First-principles data

With r2SCAN+D4, we obtain for ε-InSe [P-6m2] a calculated VBM–CBM gap of 0.84 eV. In the lab, it shows a band gap of 1.31 eV (4 K, near-band-edge photoluminescence peak).
Calculations on As2 Ca1 Co2 [#139] with SCAN yield a near-Fermi-level density of states (DOS, window half-width ≈ 0.2 eV) of 0.433 states/eV per atom, a degree of spin polarisation around EF of 18.05 % and a maximum atom-resolved spin moment of 0.818 μ_B. In the lab, it shows an ordered moment of 0.37 μB (for Co, 10 K, saturation magnetisation).
With rev-vdW-DF2, we obtain for aluminum monophosphide (AlP) [#194] (remark: without LO-TO splitting) an ω_max(Γ) of 532 cm⁻¹.
Calculations on Si11 Sn1 [#8] with DFT-r2SCAN (remark: doubtful) yield a me* of 0.27 m_e.
Calculations on Zn2GeSiN4 [P21] (+2.25% shear strain between [001] and [010]) with DFT-PBEsol yield a hole conductivity effective mass (directional harmonic mean) of 0.758 m_e, an E(ε) − E(0) of 1.685 meV atom⁻¹ and a σ_shear of 2.221 GPa.
With DFT-PBEsol, we obtain for Hg1 O6 Sn2 Zn1 [#146] (biaxial ε∥ = +1.2%, (0001) plane) a me* of 0.11 m_e.
With DFT-PBEsol, we obtain for Ge5 Si1 [#164] (biaxial ε∥ = -1%, (0001) plane) an atomic volume of 22.1 Å³/atom.
With RPBE, we obtain for Mo2Ag2Cu [I4mm] a near-Fermi-level density of states (DOS, window half-width ≈ 0.2 eV) of 0.801 states/eV per atom.
Calculations on Al3As2Sb [P3m1] (+0.75% uniaxial strain along [0001]) with PET-MAD-S 1.6 (machine-learned potential) yield a softest optical mode frequency at q = 0 (negative if unstable) of 56.22 cm⁻¹.
With SCAN, we obtain for Au1 Na3 O1 [#221] a calculated VBM–CBM gap of 1.34 eV.
With DFT-PBEsol, we obtain for a sheet of Sb4S3SeTe2 (+4% uniaxial strain along a shortest lattice vector, other dimensions held) a mean nearest-neighbor separation of 2.768 angstrom, a vertical distance between the top and bottom atoms of 6.816 angstrom, a distance from selenium to the closest atom in its first coordination shell of 2.767 angstrom and a longest center-to-vertex distance in the Se coordination polyhedron of 2.835 angstrom.
Calculations on Mn5FeSn2 [Amm2] with DFT-PBEsol yield an enthalpy of formation of 0.09 eV/atom.
With SevenNet-0 (machine-learned potential), we obtain for Ga2 N1 Ni2 [#123] (remark: without LO-TO splitting) an ω_max(Γ) of 675 cm⁻¹.
With DFT-PBEsol, we obtain for C2 Ge2 Mo3 Pb1 [#35] (remark: doubtful: it includes the strain energy of another functional's geometry) an enthalpy of formation of 0.71 eV/atom.
With DFT-PBE, we obtain for Mo3Co2Al6 [P-1] a maximum atom-resolved spin moment of 1.100 μ_B.
Calculations on tungsten mononitride (WN) [#187] (lattice parameters set to TaN values) with MS2 yield a near-Fermi-level density of states (DOS, window half-width ≈ 0.2 eV) of 0.549 states/eV per atom and an average Fermi velocity of 6.584 10⁵ m/s.
Calculations on barium lead oxide (BaPbO3) [#221] (lattice parameters set to BaMoO3 values) with DFT-PBE (remark: doubtful) yield a near-Fermi-level density of states (DOS, window half-width ≈ 0.2 eV) of 0.030 states/eV per atom.
Calculations on indium orthotantalate (InTaO4) [#65] with DFT-PBE yield an atomic volume of 12.8 Å³/atom. Measurements on InTaO4 (P2/c) find a volume of 11.98 Å³/atom (diffraction).
With DFT-r2SCAN, we obtain for β-tin-type indium monoantimonide [#119] (biaxial ε∥ = +1.6%, (001) plane) (remark: doubtful) an E(ε) − E(0) of 5.391 meV atom⁻¹.
Calculations on Co3 Fe2 Mn1 Ni6 [#25] with DFT-PBEsol yield an atomic volume of 10.6 Å³/atom.
Calculations on Li2 Nb1 O8 V3 [#166] with DFT-PBE (remark: doubtful) yield a maximum atom-resolved spin moment of 1.631 μ_B.
With DFT-PBE, we obtain for AlB2-type MgB2 [P6/mmm] (at 6 GPa) a volume strain εV of -3.783 %.
Calculations on Cu5 La1 [#191] (lattice parameters set to LaPd5 values) with DFT-PBE (remark: doubtful) yield a near-Fermi-level density of states (DOS, window half-width ≈ 0.2 eV) of 0.636 states/eV per atom.
With DFT-r2SCAN, we obtain for O8 Si3 Ti1 [#156] (biaxial ε∥ = +1.5%, (10-10) plane) a lattice constant c of 9.090 angstrom, a ρ_calc of 1.910 g/cm3, a mean nearest-neighbor separation of 1.631 angstrom, a distance from titanium to the closest atom in its first coordination shell of 1.772 angstrom, a longest center-to-vertex distance in the Ti coordination polyhedron of 1.838 angstrom and a strain along the (10-10) plane normal of -1.621 %.
Calculations on Se7 Te1 W4 [#6] with r2SCAN+D3(BJ) yield a distance from tellurium to the closest atom in its first coordination shell of 2.703 angstrom and a longest center-to-vertex distance in the Te coordination polyhedron of 2.706 angstrom.
Calculations on hexagonal lanthanum trichloride (+3.6% equibiaxial strain in (0001), other strain components zero) with DFT-PBE (remark: without LO-TO splitting) yield an ω_max(Γ) of 225 cm⁻¹. As measured, unstrained LaCl3 (P63/m) has a highest zone-centre phonon of 217 cm⁻¹ (Raman scattering).
Calculations on Hf1 Si4 Ti1 [#38] with DFT-PBEsol yield an enthalpy of formation of -0.66 eV/atom.
With DFT-r2SCAN, we obtain for Re2 Zr1 [#194] a near-Fermi-level density of states (DOS, window half-width ≈ 0.4 eV) of 0.854 states/eV per atom.
Calculations on Ga5P3As2 [R3m] (+1% uniaxial strain along [0001]) with DFT-PBEsol yield a calculated direct band gap of 0.959 eV. As measured, GaP0.6As0.4 (alloy, F-43m) has a smallest direct gap of 2.16 eV (polycrystal, 1e+17 carriers per cm³, 300 K, electroreflectance).
Calculations on B1 lithium chloride with DFT-PBEsol (remark: without LO-TO splitting) yield an ω_max(Γ) of 206 cm⁻¹. Experiment gives LiCl (Fm-3m) a highest zone-centre phonon of 201 cm⁻¹ (film, far-infrared transmission).
Calculations on ZrTiS4 [P-4m2] with DFT-PBE yield an atomic volume of 19.6 Å³/atom.
With DFT-r2SCAN, we obtain for Al4 Co1 Ni2 Ru1 [#166] a net magnetic moment μ of 0.20 μ_B/atom.